Computed values

r2SCAN+D3(BJ) gives HfZr2S2Te3Se (space group P1) (Cm order with 31% unlike pairs) a density of states within about 0.4 eV of the Fermi level of 0.159 states/eV per atom and an energy relative to the Cm order with 44% unlike pairs of 0.985 meV/atom.
DFT-r2SCAN predicts that monoclinic Cu₂CdSnS₃Se (space group Cc, #9) has a density of states within about 0.4 eV of the Fermi level of 0.307 states/eV per atom.
OFR2 predicts that orthorhombic Nb₅CoRu₅Pt (space group Imm2, #44) has a density of states within about 0.4 eV of the Fermi level of 0.908 states/eV per atom.
DFT-HSE06 predicts that Ba3NbFe2S9 (space group P-3m1) has a density of states within about 0.4 eV of the Fermi level of 0.276 states/eV per atom, a spin polarisation near the Fermi level of 1.68 % and a largest spin moment on one atom of 3.935 μB.
DFT-PBEsol gives Ta3CuAu2Zn6 (space group Cmmm) a density of states within about 0.4 eV of the Fermi level of 0.371 states/eV per atom, a shear modulus (Hill average) of 58.32 GPa, a Young's modulus (Hill average) of 155.7 GPa, a Poisson's ratio (Hill average) of 0.335, a longitudinal speed of sound in a polycrystal of 4.266 km/s and a transverse speed of sound in a polycrystal of 2.127 km/s.
PBEsol+SOC predicts that rhombohedral lanthanum ferrite (space group R3̄c, #167) (moments aligned in the same direction) has a density of states within about 0.4 eV of the Fermi level of 0.553 states/eV per atom, a largest spin moment on one atom of 2.587 μB and a largest orbital moment on one atom, in size of 0.057 μB. In experiments on LaFeO3 (orthorhombic perovskite, Pnma), the ordered moment is 4.6 μB (for Fe).
DFT (LDA) gives trigonal Ta₂Sn₂S₇Se (space group P3m1, #156) (external pressure of 0.5 GPa) a density of states within about 0.4 eV of the Fermi level of 0.312 states/eV per atom.
DFT-r2SCAN predicts that Sc4CoRu3C8 (space group I-42m) (at 6 GPa) has a density of states within about 0.4 eV of the Fermi level of 0.407 states/eV per atom.
MS-B86bl gives Pb6Cd2TeSSe6 (space group I4mm) a density of states within about 0.4 eV of the Fermi level of 0.054 states/eV per atom.
BLYP gives Zr2TiV6Mn3 (space group Immm) (-1% uniaxial strain along [001]) a density of states within about 0.4 eV of the Fermi level of 1.054 states/eV per atom.
DFT-PBEsol gives trigonal Ga₃Al₃N₄P₂ (space group P3m1, #156) (-4.5% strain along [112̄0], no Poisson relaxation) a density of states within about 0.4 eV of the Fermi level of 0.106 states/eV per atom, an energy relative to the unstrained cell of 20.73 meV/atom and a uniaxial stress, positive in tension of -11.41 GPa.
DFT-r2SCAN predicts that Nb2Co2GeGa (space group Pmc21) (on the lattice of Nb2Co2GeSi) has a density of states within about 0.4 eV of the Fermi level of 0.636 states/eV per atom.